{"compound": "MgPb2S2Se", "space_group": "P3m1", "system": "(11-20) surface, 8.1 Å film", "method": "EV93", "electron affinity [eV]": 2.49}
{"compound": "Bi2Se2Te", "space_group": "Immm", "method": "HSE", "atomic volume [Å3/atom]": 34.5, "lab value": "Bi2Se2Te (R-3m): volume = 29.43 Å³/atom (diffraction)"}
{"compound": "ZnInGeAs3", "space_group": "Cm", "method": "SOGGA", "remark": "doubtful: it includes the strain energy of another functional's geometry", "ΔEf [eV per atom]": -0.09}
{"compound": "iron dinitride", "space_group": "Pnnm", "system": "(010) face, slab thickness = 9.1 Å", "method": "r2SCAN+rVV10", "theoretical bandgap energy [eV]": 0.00}
{"compound": "NaCl-type uranium arsenide", "system": "(001) face, slab thickness = 14.2 Å", "method": "rVV10", "largest single-site spin moment (m_max) [μ_B]": 2.062}
{"compound": "In3GaN2As2", "space_group": "Cmm2", "system": "As_N^0, supercell of 32 atoms", "method": "HSE", "mean density of states in a window of roughly ±0.4 eV centred on EF [states/eV per atom]": 0.088}
{"compound": "CaNi2Ga", "space_group": "P6_3/mmc", "system": "(10-10) face, slab thickness = 3.5 Å", "method": "GGA-PBEsol", "γ_surf [J/m2]": 1.65}
{"compound": "BaAl2S2Se2", "space_group": "Cccm", "system": "Li_i^0, supercell of 42 atoms", "method": "PBEsol0", "theoretical widest DOS gap near the Fermi level EF [eV]": 3.349, "theoretical gap between the highest occupied and lowest unoccupied levels [eV]": 1.372, "total magnetization of the cell [μ_B]": 1, "largest single-site spin moment (m_max) [μ_B]": 0.033}
{"compound": "BaMn2C2", "space_group": "I4/mmm", "method": "r²SCAN", "mean density of states in a window of roughly ±0.2 eV centred on EF [states/eV per atom]": 0.477, "spin polarisation in the vicinity of the Fermi level [%]": -28.92, "largest single-site spin moment (m_max) [μ_B]": 1.524}
{"compound": "WIrRh3Ni3", "space_group": "P-4m2", "method": "r2SCAN+rVV10", "atomic volume [Å3/atom]": 12.8}
{"compound": "Ti2RhNiSb2", "space_group": "R3m", "system": "(11-20) face, slab thickness = 6.3 Å", "method": "DFT-LDA", "mean density of states in a window of roughly ±0.2 eV centred on EF [states/eV per atom]": 0.696}
{"compound": "Hf2SnGeO8", "space_group": "Pmmm", "system": "Ge_Sn^0, 48-atom supercell, referenced to the pure elements", "method": "GGA-PBEsol", "formation energy E_f [eV]": -0.06}